Simulation summary

Within r2SCAN+rVV10, monoclinic AgTeSe3 (space group C2/m, No. 12) is found to have a solar absorptance αs (opaque) of 47 %, a fraction of daylight transmitted by a 10-nm-thick film of 13 %, a width of the energy range where the principal components of Re ε differ in sign of 0.00 eV and an avg. Im ε_inter for λ from 800 to 2500 nm of 6.8.

monoclinic La3Au2Ge2 (space group C2/m, No. 12) was studied in r2SCAN, where its reflectance (λ = 450 nm) equals 43 %, its reflectance (λ = 550 nm) equals 49 %, its reflectance (λ = 633 nm) equals 49 % and its reflectance (λ = 650 nm) equals 50 %.

VO(S2O7)(SO4) (space group P-1) was studied in r2SCAN+rVV10, where its density-of-states mass of conduction electrons equals 10 m₀, its 300 K effective density of conduction-band states NC equals 8.5e+20 cm⁻³, its energy of the next same-spin conduction band above the lowest conduction band equals 0.00 eV, its separation between the spin-up and spin-down conduction band minima equals 1.51 eV, its mh* equals 6.2 m₀ and its valence band DOS mass equals 6.7 m₀.

Within HSE06, triclinic Li3MnV(P2O7)2 (space group P1, No. 1) is found to have a max abs(m) in Mn atomic spheres of 4.19 Bohr magnetons and a max abs(m) in V atomic spheres of 1.56 Bohr magnetons.

monoclinic C3H10Br3NSn (space group P2_1, No. 4) was studied in r2SCAN+rVV10, where its second-order elastic constant C44 equals 7.1 GPa, its second-order elastic constant C55 equals 6.9 GPa, its second-order elastic constant C66 equals 3.8 GPa, its second-order elastic constant C15 equals 0.6 GPa, its second-order elastic constant C25 equals 0.6 GPa and its second-order elastic constant C35 equals -1.6 GPa.

Within r2SCAN, tetragonal CrMnNi2 (space group I4/mmm, No. 139) is found to have a chromium 3d occupation number per atom of 5.1, a Cr 3d-band center vs. EF (occupied states) of -2.29 eV, a manganese 3d occupation number per atom of 5.6, a Mn 3d-band center vs. EF (occupied states) of -3.02 eV, a nickel 3d occupation number per atom of 8.8 and a Ni 3d-band center vs. EF (occupied states) of -2.04 eV.

Ba3SiBr2 (space group C2/m) was studied in r2SCAN+rVV10 shifted to the HSE06 gap, where its computed E_onset − Eg equals 0.15 eV, its energy at which direct absorption first reaches 10 per micrometre equals 1.18 eV, its direct-transition absorption coefficient α(589 nm) equals 22 per μm and its ideal solar cell efficiency for a 0.5 μm thick absorber with direct absorption only equals 13.8 %.

Within r2SCAN+rVV10, rhombohedral As4Te3 (space group R-3m, No. 166) is found to have a lightness in the CIE L*a*b* color space of 90, a CIELAB red-green coordinate a* of -2, a CIE b* of -3 and a metric chroma C*ab of 3.

Within r2SCAN+rVV10, tetragonal KAmSe4 (space group P4/nbm, No. 125) is found to have a density of states at the Fermi energy of 0.32 per eV per atom.

Within r2SCAN+rVV10, triclinic BiSe2 (space group P1, No. 1) is found to have an effective electron mass at 3° to the a direction of 0.18 m₀, an electron effective mass m* along a direction tilted 17° from the reciprocal axis b* of 0.32 m₀ and an electron effective mass me* at 16° from c of 0.73 m₀.

Within r2SCAN, CaLaNi2P2 (space group P-3m1) is found to have a reflectance (λ = 450 nm) of 30 %, a reflectance (λ = 550 nm) of 49 %, a reflectance (λ = 633 nm) of 44 % and a reflectance (λ = 650 nm) of 42 %.

Within r2SCAN+rVV10 shifted to the HSE06 gap, hexagonal Cs3Na2CuAs2 (space group P6_3/mmc, No. 194) is found to have a RI at 589 nm (polarization ⊥ c) of 2.81 and an index of refraction along c at a wavelength of 589 nm of 3.69.

orthorhombic SnSb2Te4 (space group Cmcm, No. 63) was studied in r2SCAN+rVV10, where its density of states at the Fermi energy equals 0.005 per eV per atom.

tetragonal MoNi14Ga (space group P4/mmm, No. 123) was studied in r2SCAN, where its density of states at the Fermi energy equals 1.05 per eV per atom.

tetragonal YGaSn2 (space group P4/mmm, No. 123) was studied in r2SCAN, where its small-sphere absorption in water over the 400–700 nm range equals 10 μm²/μm³ and its small-sphere absorption in water over the 700–1350 nm range equals 2.5 μm²/μm³.

Ba6TeSe3S2 (space group C2/m) was studied in r2SCAN+rVV10, where its average partial charge on barium by Bader partitioning equals 1.44 e, its average partial charge on tellurium by Bader partitioning equals -1.37 e, its average partial charge on selenium by Bader partitioning equals -1.44 e and its average partial charge on sulfur by Bader partitioning equals -1.48 e.

rhombohedral Cr2AlC (space group R3m, No. 160) was studied in r2SCAN, where its bulk modulus B0 equals 169 GPa. In the lab, Cr2AlC (P63/mmc) shows a bulk modulus of 165 GPa (powder, synchrotron X-ray diffraction in diamond-anvil cell).

rhombohedral Li2MgZnCl6 (space group R3, No. 146) was studied in HSE06, where its computed bandgap equals 5.64 eV.

Within r2SCAN, hexagonal BiInO2 (space group P6_3/mmc, No. 194) is found to have a shear modulus of 41.9 GPa, a Young's modulus of 113 GPa, a Poisson's ratio σ of 0.35, a ρ of 8.81 g/cm3, a hydrostatic bulk modulus of 125 GPa and a universal anisotropic index of 2.5.

orthorhombic Ba2CaZn3 (space group Cmmm, No. 65) was studied in r2SCAN, where its density of states at the Fermi energy equals 0.71 per eV per atom.

Within r2SCAN, monoclinic Na2Hg2PoO6 (space group C2/m, No. 12) is found to have an average volume per atom of 16.1 A^3/atom.

RbCoCrTe3 (space group P21/m) was studied in r2SCAN+rVV10, where its Co-site μ_spin magnitude (incl. SOC) equals 2.14 Bohr magnetons, its Cr-site μ_spin magnitude (incl. SOC) equals 3.10 Bohr magnetons, its Te-site μ_spin magnitude (incl. SOC) equals 0.12 Bohr magnetons and its total spin moment M_spin with spin–orbit coupling (SOC) equals 0.48 μB per formula unit.

Within r2SCAN, tetragonal Fe6GaAl (space group P4/mmm, No. 123) (remark: metallic, and in good metals electrons carry most of the heat) is found to have a bulk/shear modulus ratio of 3.29, a vl of 5.72 km/s, a sound velocity vT (shear mode) of 2.66 km/s, an average sound velocity of 2.99 km/s, a Debye temperature TD of 389 K and a minimum lattice thermal conductivity κ_min of 1.2 W/(m·K).

Within r2SCAN+U, triclinic NaCaMn3Si5O14(OH) (space group P-1, No. 2) is found to have a magnetic moment of 0.00 μB per atom.

CaMg4 (space group Immm) was studied in r2SCAN, where its 3d-projected local density of states at the Fermi level per eV per calcium atom equals 0.89.

trigonal Ta4Nb2W3 (space group P-3m1, No. 164) was studied in r2SCAN, where its average partial charge on tantalum by Bader partitioning equals 0.41 e, its average partial charge on niobium by Bader partitioning equals 0.35 e and its average partial charge on tungsten by Bader partitioning equals -0.78 e.

monoclinic Sc3Zn2Al4 (space group C2/m, No. 12) was studied in r2SCAN, where its second-order elastic constant C11 equals 190 GPa, its second-order elastic constant C12 equals 45.0 GPa, its second-order elastic constant C13 equals 27.2 GPa, its second-order elastic constant C22 equals 201 GPa, its second-order elastic constant C23 equals 45.9 GPa and its second-order elastic constant C33 equals 180 GPa.

Within r2SCAN, trigonal Fe2Co3Ga (space group P-3m1, No. 164) is found to have an average Bader volume per Fe atom of 10.7 Å3, an average Bader volume per Co atom of 11.8 Å3 and an average Bader volume per Ga atom of 11.7 Å3.

monoclinic Bi2(SO4)3 (space group C2/c, No. 15) was studied in GW (G0W0@r2SCAN), where its computed minimum vertical gap between the valence and conduction bands equals 7.18 eV, its quasiparticle renormalization factor Z at the VBM equals 0.79, its spectral weight of the quasiparticle peak at the CBM equals 0.84, its computed Eg (with SOC) equals 6.02 eV and its computed direct band gap with SOC equals 6.03 eV.

monoclinic Tl2FeP2O6 (space group C2/m, No. 12) was studied in r2SCAN+U, where its distance between the nearest phosphorus and oxygen atoms equals 1.53 Å, its distance between the nearest iron and oxygen atoms equals 2.08 Å and its distance between the nearest thallium and oxygen atoms equals 2.90 Å.

Within r2SCAN, tetragonal Pd4Ag3 (space group I4/mmm, No. 139) is found to have a small-sphere absorption in water over the 400–700 nm range of 21 μm²/μm³ and a small-sphere absorption in water over the 700–1350 nm range of 4.8 μm²/μm³.

Within r2SCAN, YCu6Si2 (space group P4/mmm) is found to have an imaginary dielectric function ε2 (interband only) at 3 eV of 12 and an imaginary dielectric function ε2 (interband only) at 5 eV of 7.9.